First-principles data

When Rb3SeS2 (Pbam) is calculated with DD-RSH-CAM with spin-orbit coupling, the calculated band gap is 3.47 eV.

When AuNiTe (Cm) is calculated with r2SCAN+rVV10, the calculated band gap is 0.00 eV.

We ran r2SCAN+rVV10 on Nb4S5 (R3m) and found that its calculated band gap is 0.00 eV.

We ran r2SCAN+rVV10 on Au4NiS3 (P-1) and found that its calculated band gap is 0.00 eV.

We ran DD-RSH-CAM with spin-orbit coupling on niobium dioxyfluoride (R-3m) and found that its calculated band gap is 5.95 eV. Experiment gives NbO2F (alloy, Pm-3m) a band gap of 3.1 eV (diffuse reflectance).

We ran r2SCAN+rVV10 on ScVMoO7 (P21/c) and found that its calculated band gap is 3.32 eV.

When V4Mn3LaO12 (Im-3) is calculated with r2SCAN+U, the calculated band gap is 0.50 eV.

We ran HSE06 on Cr2AgNa2O8 (P-1) and found that its calculated band gap is 1.87 eV.

We ran r2SCAN on Sn2AlCu (C2) and found that its calculated band gap is 0.00 eV.

We ran r2SCAN+U on Al3NiO5 (Pmmm) and found that its calculated band gap is 1.77 eV.

When Mg2AsBr (I-42d) is calculated with HSE06, the calculated band gap is 2.23 eV.

When Th2SmLaO6 (R-3m) is calculated with r2SCAN0 (remark: 4f levels left out), the calculated band gap is 0.00 eV.

When K10LaSi3O15N (R3) is calculated with HSE06, the calculated band gap is 3.01 eV.

When Tc4Sr3O12 (R-3m) is calculated with r2SCAN, the calculated band gap is 0.00 eV.

When W7Se10S12 (P1) is calculated with G0W0 with spin-orbit coupling, the calculated band gap is 2.03 eV.

We ran HSE06 on Rb3AsTeS3 (Pnma) and found that its calculated band gap is 2.72 eV.